As measured, BaGa(BO3)F2 (P63/m) has a volume of 12.54 Å³/atom (diffraction). r2SCAN gives BaGa(BO3)F2 (space group P63/m) a volume of 12.4 Å³ per atom.